DFT results

GaAl5P4Sb2 in P1; PBEsol; calculated widest gap near the Fermi level: 0.251 eV; calculated gap between filled and empty levels: 0.251 eV
MgSc2Se4 in I4_1/amd, No. 141; mBJ; calculated widest gap near the Fermi level: 1.861 eV; calculated gap between filled and empty levels: 1.861 eV; vs experiment: MgSc2Se4 (Fd-3m): optical gap 2.3 eV (a weak edge, below a stronger one near 2.8 eV, at 295 K, from a Tauc plot of absorption, on a powder)
In2GaAlO6 in P1, No. 1, neutral antisite Ga on the In sublattice (4-fold site), 30-site supercell; HSE06@PBE; calculated widest gap near the Fermi level: 3.158 eV; calculated gap between filled and empty levels: 3.158 eV
LuScB2S6 in R-3; PBEsol; calculated widest gap near the Fermi level: 1.561 eV; calculated gap between filled and empty levels: 1.561 eV
Zn3S2Se in P2_1, No. 4; HSE06@PBE; calculated widest gap near the Fermi level: 2.923 eV; calculated gap between filled and empty levels: 2.923 eV
ordered AlAs0.5P0.5 in P3m1, No. 156; PBEsol; calculated widest gap near the Fermi level: 1.543 eV; calculated gap between filled and empty levels: 1.543 eV
ordered W0.5Mo0.5S2 in Pmma, No. 51; r²SCAN+D3(BJ); calculated widest gap near the Fermi level: 0.982 eV; calculated gap between filled and empty levels: 0.982 eV; vs experiment: W0.5Mo0.5S2 (alloy, P63/mmc): band gap 1.4 eV (photoluminescence at ambient conditions)
carobbiite (KF); HSE06@PBE; calculated widest gap near the Fermi level: 8.399 eV; calculated gap between filled and empty levels: 8.399 eV; vs experiment: band gap 10.8 eV
ordered Mg0.75Zn0.25O in Cmmm, No. 65, biaxial ε∥ = -1% in (001) ∥ {110}_cubic; LDA; calculated widest gap near the Fermi level: 3.512 eV; calculated gap between filled and empty levels: 3.512 eV
ordered Sb2Se1.5Te1.5 in P-1, No. 2, neutral antisite Se on the Te sublattice (6-fold site), 30-site supercell; r²SCAN+D4 (remark: doubtful: the k-points may have missed a band edge, or a crossing of bands); calculated widest gap near the Fermi level: 0.231 eV; calculated gap between filled and empty levels: 0.231 eV; vs experiment: undoped Sb2Se1.5Te1.5 (alloy): optical gap 0.09 eV (optical properties)
InTeI, Sb substituting for Te in a sheet, 12.5% Sb; HSE06@PBE; calculated widest gap near the Fermi level: 1.533 eV; calculated gap between filled and empty levels: 0.862 eV; largest spin moment on one atom: 0.182 μB
ordered MoSe0.5Te1.5 in Pmm2, No. 25; LDA; calculated widest gap near the Fermi level: 0.651 eV; calculated gap between filled and empty levels: 0.651 eV